| compound | symmetry | case | method | remark | result | experiment |
|---|---|---|---|---|---|---|
| As3GaIn2 | Imm2 | with the lattice vectors of In2GaSb3 | PET-MAD-S 1.6 (machine-learned potential) | - | G_Hill 24.84 GPa; Young's modulus E in the Hill approximation 51.90 GPa; Hill-averaged Poisson ratio 0.045; isotropic aggregate V_P 3.436 km s⁻¹; aggregate shear-wave velocity V_S 2.373 km s⁻¹; Debye temperature from elastic constants 239.9 K | - |
| NbP | I41md | biaxial ε_∥ = +1.5%, (001) plane | DFT (PBEsol) | - | energy relative to the unstrained structure 7.823 meV/atom; mean in-plane stress σ_∥ (positive = tensile) 5.610 GPa | - |
| AsClV | Amm2 | biaxial ε_∥ = -1.5%, (100) plane | rVV10 | - | magnetic moment 0.02 μ_B/atom | - |
| HgGaTe2 | R-3m | on the lattice of InGaTe2 | DFT (r2SCAN) | - | avg. Fermi velocity v_F 11.25 10⁵ m/s | - |
| ordered Sn0.5Si0.5O2 | P21 | - | SevenNet-0 (machine-learned potential) | - | volume per atom 18.3 Å³/atom | - |
| ZrAl3-type Pd3Tl | - | - | DFT (PBEsol) | - | unit-cell edge length a 4.101 angstrom; c-axis lattice parameter 15.33 angstrom; D_calc 13.49 g cm⁻³; average nearest-neighbor distance ⟨d_NN⟩ 2.803 angstrom; minimum first-shell distance around Pd 2.799 angstrom; first-shell Pd bond distance (max.) 2.900 angstrom | a = 4.117, c = 15.274 Å (D023) |
| Ge4Ni2PdPt | Pm | - | vdW-DF-cx | - | calculated energy band gap 0.00 eV | - |
| ordered Hf0.75Zr0.25O2 | Pmm2 | biaxial ε_∥ = -1.6%, (001) plane | DFT (PBE) | - | unit-cell edge length a 3.540 angstrom; b-axis length 7.078 angstrom; c-axis lattice parameter 5.280 angstrom; D_calc 9.471 g cm⁻³; average nearest-neighbor distance ⟨d_NN⟩ 2.050 angstrom; minimum first-shell distance around Zr 2.060 angstrom | - |
| Ba2O6PbZr | I4/m | biaxial ε_∥ = +1.6%, (001) plane | DFT (PBEsol) | - | CBM effective mass 0.37 m₀ | - |
| MoTe2 | - | 2D sheet, biaxial strain ε_∥ = +6% | DFT-LDA | - | average DOS within approximately ±0.2 eV of the Fermi level 0.424 states/eV per atom | - |
| delafossite AlCuO2 | R-3m | - | DFT (PBEsol) | without LO-TO splitting | ω_max(Γ) 753 cm-1 | highest zone-centre phonon = 767.2 cm⁻¹ (rhombohedral delafossite, Raman spectroscopy) |
| SnHgSe2 | - | sheet | DFT-LDA | doubtful | E_vac − E_CBM 4.32 eV | - |
| C4Nb2TaV | R3m | uniaxial [0001] strain of +1.5% | DFT (r2SCAN) | - | average DOS within approximately ±0.2 eV of the Fermi level 0.391 states/eV per atom | - |
| AlHSiSr | P3m1 | with the lattice vectors of SrAlGeH | DFT (PBEsol) | - | second-order elastic constant C33 56.99 GPa; second-order elastic constant C44 41.41 GPa; Hill-averaged Poisson ratio 0.180; isotropic aggregate V_P 5.764 km s⁻¹; aggregate shear-wave velocity V_S 3.601 km s⁻¹; Debye temperature from elastic constants 443.5 K | - |
| MnBiS3 | C2/m | - | rev-vdW-DF2 | - | magnetic moment 0.00 μ_B/atom | - |
| ordered AlP0.25As0.75 | Pmm2 | biaxial ε_∥ = -2.4%, (001) plane | PBEsol+D3(BJ) | doubtful | hole effective mass m_h* harmonically averaged over directions 0.400 m₀ | - |